- α-copper indium diselenide: PBEsol+D3(BJ) volume per atom 23.4 Å3/atom; vs measured: volume = 24.29 Å³/atom (diffraction)
- NiIrGeSi (Pmc21), +3.6% axial strain in the [001] direction: GGA-PBEsol DOS near E_F (about ±0.2 eV) 0.383 states/eV per atom, σ_uniaxial (tensile > 0) 5.715 GPa
- rocksalt tin monosulfide (Fm-3m): LDA volume per atom 23.3 Å3/atom; vs measured: volume = 24.39 Å³/atom (diffraction)
- 2H-silicon carbide, -1.2% (10-10) biaxial strain: GGA-PBEsol lowest q = 0 optical phonon frequency ν_opt (minus sign if imaginary) 250.9 cm⁻¹
- HfZr2SiO8 (P2/m): GGA-PBEsol directionally averaged hole effective mass (harmonic mean) 2.017 mₑ
- L10 CoPt (P4/mmm): PET-OMat-S (machine-learned potential) volume per atom 13.4 Å3/atom; vs measured: volume = 13.34 Å³/atom (diffraction)
- 2H-tungsten ditelluride: rev-vdW-DF2 effective mass of electrons 0.46 mₑ
- aluminum tantalate (Cmc21), +1.5% (001) biaxial strain: GGA-PBEsol lattice parameter a 3.673 Å, lattice parameter b 16.17 Å, unit-cell edge length c 4.850 Å, theoretical density 6.269 g cm⁻³, average nearest-neighbor distance 1.845 Å, shortest Ta–X distance (X in the first shell) 1.819 Å; vs measured: unstrained AlTaO4 (alumotantite, Pbcn): density = 7.47 g/cm³
- CoNiF4 (Cmmm), +2.4% biaxial strain in the (001) plane: LDA (VWN)+U highest spin moment of any atom 2.736 Bohr magnetons
- ReMoTe4 (P-6m2): r²SCAN DOS near E_F (about ±0.2 eV) 0.319 states/eV per atom, spin polarisation near the Fermi level 78.22 %, highest spin moment of any atom 1.002 Bohr magnetons
- VCa2N3 (C2/c): GGA-PBEsol static ε_r 17.3
- Cs3AgO (P63/mmc), -2% biaxial strain in the (10-10) plane: LDA (remark: doubtful) effective mass of electrons 0.52 mₑ
- V3Al3N8 (P-6): r²SCAN volume per atom 12.4 Å3/atom
- CdCoPO5 (C2): PBE+U highest spin moment of any atom 2.990 Bohr magnetons
- S (P3121): PBE0@PBE calculated VBM–CBM gap 3.48 eV; vs measured: S (native sulfur, Fddd): band gap = 2.6 eV (approximate)
- HfSnO4 (Cmmm), same cell size and shape as SnGeO4: MACE-MPA-0 (machine-learned potential) lowest q = 0 optical phonon frequency ν_opt (minus sign if imaginary) -129.3 cm⁻¹
- vanadium disulfide (Pa-3), ε_biax = +2% in the (001) plane, all other strains zero: GGA-PBEsol (remark: doubtful) DOS near E_F (about ±0.4 eV) 0.937 states/eV per atom, spin polarisation near the Fermi level 52.98 %, energy relative to the unstrained structure 10.58 meV per atom
- ScSbSTe2, two-dimensional (2D) nanosheet: SevenNet-l3i5+D3(BJ) (machine-learned potential) lowest q = 0 optical phonon frequency ν_opt (minus sign if imaginary) 46.05 cm⁻¹
- Nb2Pd3S8 (Pbam): PET-OMat-S (machine-learned potential) volume per atom 21.6 Å3/atom
- PbTiBa2O6 (P4/mmm), pressure: 5 GPa: r²SCAN calculated VBM–CBM gap 0.61 eV
- Al7Co (P2/m): GGA-PBEsol shortest Al–X distance (X in the first shell) 2.560 Å, first-shell Al bond distance (max.) 2.952 Å
- Al3PAsSb (Cm): HSE06 calculated VBM–CBM gap 1.53 eV
- YCsF4 (R-3m): GGA-PBEsol theoretical density 4.587 g cm⁻³, average nearest-neighbor distance 2.336 Å, lattice parameter a 4.019 Å, unit-cell edge length c 23.12 Å, mean bond length between the Cs site and its 6 nearest neighbours 2.885 Å
- MnLu4Ge8 (Pmm2): GGA-PBE volume per atom 19.7 Å3/atom
- Pb2Ru2O5 (P4/mmm): GGA-PBE volume per atom 14.0 Å3/atom
- BiLi6AgO6 (R-3m): GGA-PBE (remark: doubtful: the cell is unstable against strain in DFT) elastic stiffness c11 116.1 GPa, elastic stiffness c12 75.66 GPa, elastic stiffness c13 56.02 GPa, elastic stiffness c33 160.2 GPa, elastic stiffness c44 26.19 GPa
- zirconium silicate (P-3m1): optB88-vdW volume per atom 23.1 Å3/atom; vs measured: ZrSiO4 (I41/amd): volume = 10.94 Å³/atom (diffraction)
- layered hexagonal aluminum nitride (P63/mmc), +1.5% (10-10) biaxial strain: HSE06@PBE calculated E_g (direct) 4.328 eV; vs measured: AlN (F-43m): smallest direct gap = 5.93 eV (film, spectroscopic ellipsometry)
- InGaAlP3 (Imm2): GGA-PBEsol lowest q = 0 optical phonon frequency ν_opt (minus sign if imaginary) 74.06 cm⁻¹, mean clamped-ion dielectric constant 10.05, directionally averaged long-wavelength refractive index 3.170
- Heusler MnCo2Si (Fm-3m): LDA volume per atom 10.4 Å3/atom; vs measured: volume = 11.09 Å³/atom (diffraction)
- La2Pd3IrSi4 (P4mm): PET-MAD-S 1.6 (machine-learned potential) (remark: without LO-TO splitting) highest-frequency Γ mode without LO–TO splitting 304 cm⁻¹
- fluorite-type Ga2Au: optB88-vdW K_0 67 GPa